Simulation summary

Ge2Si2C (Imm2, #44), -3.6% equibiaxial strain in (100) | DFT-HSE06 | theoretical band gap 0.00 eV
thortveitite (scandium disilicate), 10 GPa | TASK | median energy of the optical transitions 12.18 eV
Ba2CaUO6 (Fm-3m, #225) | DFT-PBEsol | formation energy -3.15 eV per atom; vs lab value: Ba2CaUO6 (perovskite type): formation enthalpy = -3295.8 kJ/mol, or -3.4159 eV/atom (298.15 K, solution calorimetry)
TiH4 (C2/c), at 2 GPa | r2SCAN+rVV10 | volume 6.4 Å³ per atom
HgPb3Se2Te2 (Cmmm, #65), -1.2% equibiaxial strain in (010) | vdW-DF2 (remark: doubtful) | energy relative to the unstrained cell 3.180 meV/atom
C12H8O4S4 (C2221, #20) | r2SCAN+D3(BJ) | volume 10.7 Å³ per atom; vs lab value: volume = 11.22 Å³/atom (293 K, diffraction)
SnAl2O4 (Cmcm) | GW (G0W0@r2SCAN) | theoretical band gap 2.92 eV
Au2Sn (Fm-3m) | SCAN | formation energy -0.02 eV per atom
TiNb5Al2 (P-4m2, #115) | DFT-r2SCAN | density of states within about 0.2 eV of the Fermi level 1.425 states/eV per atom
SiO2 (P6322), -2.4% uniaxial strain along [0001] | r2SCAN+D4 | hole mass (harmonic mean over directions) 1.640 m_e | energy relative to the unstrained cell 6.737 meV/atom | uniaxial stress, positive in tension -5.552 GPa
W2RuPt (Pmmm, #47) | DFT-r2SCAN | transverse speed of sound in a polycrystal 2.950 km/s | elastic Debye temperature 396.5 K
LaMn2 (Fd-3m, #227) | DFT-PBEsol (remark: not the ground state) | volume 16.6 Å³ per atom
Mg2Nb2O7 (C2/m, #12) | DFT-r2SCAN | formation energy -2.99 eV per atom
Zr2Al2C3 (C2/m, #12) | DFT-r2SCAN | density 4.974 g/cm³ | mean distance to the nearest neighbour 2.085 Å | lattice constant b 3.277 Å | lattice constant c 5.349 Å | β of the conventional cell 109.2 ° | mean distance from the Zr site to its 5 nearest neighbours 2.335 Å
PbInAsSe (R3m, #160), fixed CdInAsSe cell | DFT-r2SCAN | density of states within about 0.2 eV of the Fermi level 0.151 states/eV per atom | mean Fermi velocity 3.580 10⁵ m/s
YInPb2O7 (Imma) | evGW0@r2SCAN | theoretical smallest direct gap 1.179 eV